When zinc-blende AlAs [F-43m] is calculated with hybrid DFT (HSE06), the calculated min. direct gap is 2.93 eV. Measurements on it find a smallest direct gap of 3.1 eV (0 K, at zone centre).
When SrNd2Te4 [P2/m] is calculated with hybrid DFT (HSE06) (remark: 4f levels left out), the calculated min. direct gap is 1.24 eV.
We ran hybrid DFT (HSE06) on Zr₃Lu₂O₉ [P1̄, no. 2] and found that its calculated min. direct gap is 5.28 eV and its calculated Eg^SOC is 5.24 eV.
When GaLiGe₂As₄ [I4̄2m, no. 121] is calculated with hybrid DFT (HSE06), the calculated min. direct gap is 0.56 eV.
We ran hybrid DFT (HSE06) on CaSr₂P₂ [Cmc2₁, no. 36] and found that its calculated min. direct gap is 2.11 eV.
When alpha-magnesium chloride [R3̄m, no. 166] is calculated with hybrid DFT (HSE06), the calculated min. direct gap is 6.97 eV. Measurements on it find a band gap of 9.2 eV.
We ran hybrid DFT (HSE06) on aluminum antimonate [I4₁md, no. 109] and found that its calculated min. direct gap is 3.57 eV, its density is 5.79 g/cm^3 and its energy above the lowest-energy combination of other phases is -109 meV per atom.
We ran hybrid DFT (HSE06) on WAs2Te2 [P3m1] and found that its calculated min. direct gap is 1.37 eV.
We ran hybrid DFT (HSE06) on Sc7As3Se6 [P4/mmm] and found that its calculated min. direct gap is 0.18 eV.
We ran hybrid DFT (HSE06) on Bi₂Ge₄Se₇ [Cm, no. 8] and found that its calculated min. direct gap is 0.60 eV.
We ran hybrid DFT (HSE06) on SrTe₂ [Pa3̄, no. 205] and found that its calculated min. direct gap is 2.57 eV.
We ran hybrid DFT (HSE06) on PbAl9P9Te2S36 [P1] and found that its calculated min. direct gap is 1.72 eV.
When GaCdAgTe₃ [Cm, no. 8] is calculated with hybrid DFT (HSE06), the calculated min. direct gap is 0.75 eV.
When Hg3O2 [Cc] is calculated with hybrid DFT (HSE06), the calculated min. direct gap is 2.42 eV.
We ran hybrid DFT (HSE06) on HfCdN₂ [I4̄2d, no. 122] and found that its calculated min. direct gap is 3.37 eV.
When W₂SnMg₄O₁₂ [R3̄, no. 148] is calculated with hybrid DFT (HSE06), the calculated min. direct gap is 4.58 eV and the calculated Eg^SOC is 4.44 eV.
We ran hybrid DFT (HSE06) on manganese carbodiimide [R3̄m, no. 166] and found that its calculated min. direct gap is 3.83 eV.
We ran hybrid DFT (HSE06) on Ba6SrYb2Al6O18 [Pnnm] and found that its calculated min. direct gap is 2.00 eV.
We ran r2SCAN+U on MnMgSrO₃ [Imm2, no. 44] and found that its calculated min. direct gap is 2.18 eV.
We ran hybrid DFT (HSE06) on Sn₂CuNa₃Ge₂ [Pmmn, no. 59] and found that its calculated min. direct gap is 0.43 eV, its density is 4.16 g/cm^3 and its energy above the lowest-energy combination of other phases is 16 meV per atom.
When AlBN₂ [I4̄2d, no. 122] is calculated with DFT (r2SCAN), the calculated min. direct gap is 3.49 eV.
When Al6O3(PO4)4 [C2] is calculated with hybrid DFT (HSE06), the calculated min. direct gap is 7.02 eV.
When NbLiTe₂ [P6₃/mmc, no. 194] is calculated with DFT (r2SCAN), the calculated min. direct gap is 1.00 eV.
When Sn₃GeS₄ [R3, no. 146] is calculated with r2SCANh, the calculated min. direct gap is 2.43 eV, the calculated Eg^SOC is 2.35 eV, the density is 4.36 g/cm^3 and the energy above the lowest-energy combination of other phases is 59 meV per atom. As measured, Ge0.25Sn0.75S (Pnma) has a smallest direct gap of 1.31 eV (nanostructure, diffuse reflectance) and a band gap of 1.27 eV (nanostructure, diffuse reflectance).
When W₂Ga₃Se₇ [P6̄, no. 174] is calculated with HSE06+D3, the calculated min. direct gap is 1.91 eV, the calculated Eg^SOC is 1.53 eV, the density is 7.07 g/cm^3 and the energy above the lowest-energy combination of other phases is 29 meV per atom.
When Al₃GaP₂S₃ [P2₁, no. 4] is calculated with r2SCANh, the calculated min. direct gap is 3.80 eV, the calculated Eg^SOC is 3.62 eV, the density is 2.65 g/cm^3 and the energy above the lowest-energy combination of other phases is 28 meV per atom.
We ran hybrid DFT (HSE06) on VZrPbLiO₆ [R3, no. 146] and found that its calculated min. direct gap is 2.96 eV.
When BaAl2Si2O8 [P21/c] is calculated with hybrid DFT (HSE06), the calculated min. direct gap is 6.71 eV and the calculated Eg^SOC is 6.70 eV.
We ran hybrid DFT (HSE06) on thortveitite-type scandium pyrogermanate [C2/m, no. 12] and found that its calculated min. direct gap is 6.37 eV.
When BiLa₃O₇ [Cmcm, no. 63] is calculated with hybrid DFT (HSE06), the calculated min. direct gap is 3.20 eV, the density is 7.04 g/cm^3 and the energy above the lowest-energy combination of other phases is -43 meV per atom.
We ran hybrid DFT (HSE06) on calcium metaborate-I and found that its calculated min. direct gap is 7.38 eV.
We ran hybrid DFT (HSE06) on Cu₂SiO₃ [Cmc2₁, no. 36] and found that its calculated min. direct gap is 3.06 eV, its density is 4.44 g/cm^3 and its energy above the lowest-energy combination of other phases is 121 meV per atom.